First-principles data

1. tetragonal MoGeSi (I4mm, tetragonal), -1.5% [001] uniaxial strain: PBE volume 14.5 Å³ per atom
2. rhombohedral Ni$_{3}$Fe (R-3m, rhombohedral): EAM (force field) volume 11.1 Å³ per atom [measured: Ni3Fe (Pm-3m): volume 11.14 Å³/atom (diffraction)]
3. orthorhombic SiGe$_{7}$ (Pmm2, orthorhombic): PBE volume 23.6 Å³ per atom
4. rhombohedral VSn$_{3}$S$_{7}$Te (R3m, rhombohedral): SevenNet-0 (machine-learned potential) volume 24.2 Å³ per atom
5. hexagonal Ba$_{2}$PtAuAs$_{2}$ (P-6m2, hexagonal), (11-20) plane strained biaxially by +0.75%: PET-MAD-S 1.6 (machine-learned potential) volume 27.0 Å³ per atom
6. Ti2SiPb (P-6m2): PBE volume 20.0 Å³ per atom
7. Co2PtPd (P4mm), -2.4% biaxial strain in the (110) plane: PBE volume 13.1 Å³ per atom
8. cubic BaSrHfPbO$_{6}$ (F-43m, cubic): MACE-MPA-0 (machine-learned potential) volume 15.2 Å³ per atom
9. orthorhombic AuNi$_{2}$Sn (Ama2, orthorhombic): SevenNet-l3i5 (machine-learned potential) volume 15.3 Å³ per atom
10. MoTaTe4 (P-6m2): rVV10 volume 27.6 Å³ per atom
11. hexagonal HfTaN$_{2}$ (P-6m2, hexagonal), pressurized to 6 GPa: PBEsol volume 10.7 Å³ per atom
12. rhombohedral Mg$_{2}$GeSiO$_{6}$ (R3, rhombohedral), (0001) plane strained biaxially by -1%: SevenNet-0 (machine-learned potential) volume 9.4 Å³ per atom
13. tetragonal SrCaFe$_{2}$O$_{6}$ (P4/mmm, tetragonal), (100) plane strained biaxially by -3%: SevenNet-l3i5 (machine-learned potential) volume 11.3 Å³ per atom
14. trigonal GaAlP$_{2}$ (P3m1, trigonal): LDA volume 20.1 Å³ per atom
15. trigonal Sb$_{4}$TeSe (P-3m1, trigonal): PBEsol volume 28.7 Å³ per atom
16. cubic TaMnPtAl (F-43m, cubic): SevenNet-0 (machine-learned potential) volume 14.7 Å³ per atom